## CuGeAsSe (Pmn21)
r2SCAN meta-GGA results
formation energy: -0.20 eV/atom

## (0001) Zr3Ti2Ga3 surface (P63/mcm)
r²SCAN+rVV10 results
surface energy: 2.04 J/m2

## Na4HgSe3 (Cc)
G0W0 with spin-orbit coupling results
theoretical band gap: 2.87 eV

## WTe7S16 (R-3m)
HSE06+D3 results
volume: 22.9 Å³/atom

## Ag2Mo2O7 (P-1)
HSE06 hybrid DFT results
theoretical band gap: 3.09 eV
lab value: band gap = 2.63 eV (diffuse reflectance)

## Ti6Ir7Ga16 (Fm-3m)
r2SCAN meta-GGA results
volume: 15.4 Å³/atom

## MgTaO4 (P-1)
r²SCAN+rVV10 results
formation energy: -2.78 eV/atom

## (10-14) CaTiMo(AsO4)3 surface (R3c)
r²SCAN+U results
surface energy: 0.68 J/m2

## (30-31) ZrTi2 surface (P6/mmm)
r²SCAN+rVV10 results
surface energy: 2.27 J/m2

## Sr12HgCo5Si12O42 (P1)
r²SCANh results
theoretical band gap: 3.17 eV

## (31-1) Hf2Mo2C3 surface (C2/m)
the study of adsorption in the RPA (on RPBE's orbitals and structures) results
energy of CO on one atom less that at its best other site, in the RPA: -0.02 eV

## HgMoN2 (P63mc)
r²SCAN+rVV10 results
formation energy: -0.03 eV/atom